Computed values

| Compound | Space group | Method | Formation energy [eV per atom] | expt. |
|---|---|---|---|---|
| IrSi | Pnma, No. 62 | PBEsol on r²SCAN geometries | -0.73 | formation enthalpy = -127.6 kJ/mol (powder, high-temperature mixing calorimetry) |
| Ta₅N₆ | P6₃/mcm, No. 193 | r²SCAN | -1.28 | - |
| TiSi | Pnma, No. 62 | RPBE on r²SCAN geometries | -0.74 | TiSi (orthorhombic, Pnma): formation enthalpy = -39.2 kcal/mol |